First-principles data

A neutral S-on-Mo antisite (next to 6 Te) in Mo2STe3 (space group P3m1) (24-atom cell, from the pure elements) was studied in MACE-MPA-0 (machine-learned potential) (remark: doubtful: it includes the strain energy of another functional's geometry), where its E$_{form}$ equals 2.18 eV.

Within PBE+D3(BJ), a two-dimensional (2D) nanosheet of ZnMg$_2$Cl$_6$ (space group C2/m) (2 layers) (remark: doubtful) is found to have a direction-averaged hole mass m$_h$ (harmonic mean) of 2.501 m₀.

Within MACE-MPA-0 (machine-learned potential), SnSi3C4 (space group P-43m) is found to have an atomic volume of 11.8 Å3/atom.

The (11-20) surface of Zn2SSe (space group P3m1) (9.9 Å film) was studied in HSE06@PBE, where its calculated direct band gap equals 3.120 eV.

Hf substituting for Mg in C15 MgZn2 (space group Fd-3m) (1 in 8) was studied in r2SCAN, where its density of electronic states g(E) within roughly 0.4 eV on either side of the Fermi level equals 0.288 states/eV per atom.

As measured, BN (hexagonal (h-BN), P63/mmc) has a smallest direct gap of 6.45 eV (film, doped, 300 K, photocurrent excitation spectroscopy). cubic boron nitride was studied in non-SCC DFTB+LJ (tight binding), where its calculated direct band gap equals 8.621 eV.

Within HSE06, a two-dimensional (2D) nanosheet of PtPdCl$_4$ is found to have an electron affinity χ of 4.59 eV.

Within WC, S at the P position ($\mathrm{S_{P}}$) in CuPt-ordered GaP$_{0.5}$As$_{0.5}$ (space group R3m) (25% S) is found to have a calculated electronic gap between occupied and empty levels of 0.000 eV.

Within r2SCAN, the (11$\bar{2}$0) surface plane of ordered PbS$_{0.5}$Se$_{0.5}$ (space group R$\bar{3}$m) (8.6 Å film) is found to have an electron affinity χ of 3.31 eV.

Within r2SCAN, Ni$_3$CoGeSi$_3$ (space group Pm) is found to have a calculated energy band gap of 0.00 eV.

Within PBE, ordered NiGe$_{0.5}$Si$_{0.5}$ (space group P2$_1$/m) is found to have an E$_{form}$ of -0.40 eV/atom.

The (010) surface plane of ordered Mg$_{0.4}$Hg$_{0.4}$Zn$_{0.2}$Te (space group Cm) (6.8 Å film) was studied in r2SCAN, where its electron affinity χ equals 3.64 eV.